DFT results

DFT-r2SCAN run on cubic perovskite SrTiO3 finished: effective mass of electrons = 0.60 m0; vs experiment: electron mass 1.8 mₑ (roughly, a density-of-states mass, at light doping, below 9 K, from the electronic specific heat, on Nb-doped single crystals)
DFT-r2SCAN run on In2GaAl2BAs6 (No. 1), P1 order with 60% unlike pairs finished: effective mass of electrons = 0.08 m0
DFT-r2SCAN run on ordered Ba0.5Ca0.5TiO3 (No. 38), +3% biaxial strain in the (010) plane, other dimensions held finished: effective mass of electrons = 0.95 m0
HSE06+D3(BJ) run on C2N4O4S3 (No. 15), at 4.5 GPa finished: effective mass of electrons = 2.31 m0
TASK run on N (P63/mmc), -2% biaxial strain in the (0001) plane (remark: doubtful: the differences between the cells may be largely numerical noise or rounding) finished: effective mass of electrons = 2.07 m0
DFT-PBEsol run on ordered Rb1.5K0.5CuSb (No. 6), -3.6% uniaxial strain along [100], other dimensions held finished: effective mass of electrons = 0.44 m0
DFT-PBEsol run on La2Te2HF (No. 187) finished: effective mass of electrons = 0.30 m0
DFT-r2SCAN run on H2CdF4 (C2/m), at 5 GPa finished: effective mass of electrons = 0.49 m0
DFT-PBEsol run on Pb4CdS4Te (No. 87) finished: effective mass of electrons = 0.22 m0
DFT-r2SCAN run on NaBaHgSb (No. 216) finished: effective mass of electrons = 0.21 m0
WC run on CsK2Au3Sb2 (No. 166) finished: effective mass of electrons = 0.18 m0
HSE06+D3 run on C3BrN (No. 11), at 4 GPa finished: effective mass of electrons = 0.77 m0
DFT-r2SCAN run on Cs3Tl2GaO6 (No. 12), -0.75% biaxial strain in the (010) plane finished: effective mass of electrons = 0.31 m0
rVV10 run on C2H8FN4O4P (No. 9) (remark: doubtful) finished: effective mass of electrons = 3.39 m0
GLLB-SC run on high quartz (SiO2), +1.6% uniaxial strain along [0001] finished: effective mass of electrons = 0.56 m0; vs experiment: SiO2 (amorphous): electron mass 0.5 m_e (film, tunnelling effective mass, thermally grown thin oxide, Fowler-Nordheim tunnelling)
DFT-r2SCAN run on Sc2S2Se (No. 71), +1.5% shear strain between [001] and [100] finished: effective mass of electrons = 0.49 m0